monoclinic Zn$_2$Cd$_3$S$_5$(010) slab (Cm, #8), 6.0 Å film
functional: PBE
theoretical lowest direct bandgap: 1.928 eV

wurtzite magnesium monoxide(10$\bar{1}$0) slab (P6$_3$mc, #186), 8.6 Å film
functional: MS2
theoretical lowest direct bandgap: 3.258 eV
experiment: bulk MgO (Fm-3m): band gap = 7.8 eV

diamond cubic Si (Fd-3m), (111) surface, 9.4 Å film, hydrogen-capped
functional: PBEsol
theoretical lowest direct bandgap: 1.762 eV
experiment: bulk Si (Fd-3m): smallest direct gap = 3.4 eV (300 K)

Ga2AlP3 (Imm2), (100) surface, 7.7 Å film
functional: PBE
theoretical lowest direct bandgap: 1.561 eV